DFT results

Within SOGGA, Ti2Ni3 (C2/m) is found to have a density of states within about 0.2 eV of the Fermi level of 0.937 states/eV per atom.

Within r²SCAN, Hf3IrAl3Si2 (P-62m) is found to have a volume of 16.4 Å³/atom.

Experiment gives unstrained SiC (R3m) a volume of 10.36 Å³/atom (diffraction). Within EDIP (force field), 4H-SiC (-1.2% biaxial strain in the (0001) plane) is found to have a volume of 10.2 Å³/atom.

Cd2Zn4Se4STe (P1) (on the lattice of Mg2Zn4Se4STe) was studied in r²SCAN, where its static dielectric constant equals 9.3.

Within LDA, LaCu2In3 (P6/mmm) is found to have a lowest optical phonon at the zone centre (negative if imaginary) of 24.80 cm⁻¹.

Within PBEsol, Li2CdGeBr6 (R3) is found to have a formation energy of -1.15 eV/atom.

ZrNbN2 (P4/mmm) was studied in PBEsol, where its lowest optical phonon at the zone centre (negative if imaginary) equals 160.5 cm⁻¹.

Al3Rh2 (P-3m1) was studied in AM05, where its volume equals 15.3 Å³/atom.

InO (I4/mmm) was studied in HSE06, where its volume equals 18.2 Å³/atom.

Within AM05, Bi2TaNbO8 (P2) is found to have a mean electron effective mass of 1.44 m_e.

When unstrained NbIrGe (Pnma) is measured, the volume is 15.52 Å³/atom (diffraction). half-Heusler NbIrGe (+3% uniaxial strain along [111]) was studied in PET-OMat-S (machine-learned potential), where its volume equals 18.5 Å³/atom.

Ni9In2Sb (P-3m1) was studied in PET-OMat-S (machine-learned potential), where its formation energy equals -0.09 eV/atom.

TePI (P3m1) was studied in r2SCAN+D3(BJ), where its highest zone-centre vibration of the computed cell equals 312.7 cm⁻¹.

Within PET-OMAD-S (machine-learned potential), Ir3Sn2Pb (R32) is found to have a volume of 19.7 Å³/atom.

Ga4InAl2N7 (R3m) was studied in PBEsol, where its lowest optical phonon at the zone centre (negative if imaginary) equals 74.32 cm⁻¹, its mean electronic relative permittivity equals 7.500, its lattice thermal conductivity along the c axis at 300 K equals 6.726 W/(m K) and its long-wavelength refractive index (mean over directions) equals 2.739.

TaAl2W3 (P4/mmm) was studied in r²SCAN, where its density of states within about 0.2 eV of the Fermi level equals 0.676 states/eV per atom.

Within PBEsol, TiAl3-type TaNi3 (-2.4% biaxial strain in the (100) plane) (remark: without LO-TO splitting) is found to have a highest zone-center phonon frequency of 263 cm-1.

Within PET-OMat-S (machine-learned potential), K3NaCu2As2 (Pm) is found to have a transverse speed of sound in a polycrystal of 1.812 km/s and an elastic Debye temperature of 200.5 K.

TiVSi (P4/nmm) was studied in N12, where its lowest optical phonon at the zone centre (negative if imaginary) equals 175.7 cm⁻¹.

Within r²SCAN, Na3Mg2BiO6 (C2/m) is found to have a mean electron effective mass of 0.47 m_e.

Au4Pd3 (I4/mmm) (on the lattice of Au4Cu3) was studied in HSE06, where its calculated band gap equals 0.00 eV.

Within PBEsol, Ba4N2FI (R-3m) is found to have an elastic constant C13 of 30.63 GPa, an elastic constant C33 of 74.15 GPa, an elastic constant C44 of 20.84 GPa, a Poisson's ratio (Hill average) of 0.301, a longitudinal speed of sound in a polycrystal of 3.593 km/s and a transverse speed of sound in a polycrystal of 1.918 km/s.

Ba2ScAuO6 (Fm-3m) (on the lattice of Ba2YAuO6) was studied in HISS, where its calculated smallest direct gap equals 3.415 eV.

NbCoSi (F-43m) (+3% uniaxial strain along [111]) was studied in r²SCAN, where its energy relative to the unstrained cell equals 11.14 meV/atom and its uniaxial stress, positive in tension equals 8.213 GPa.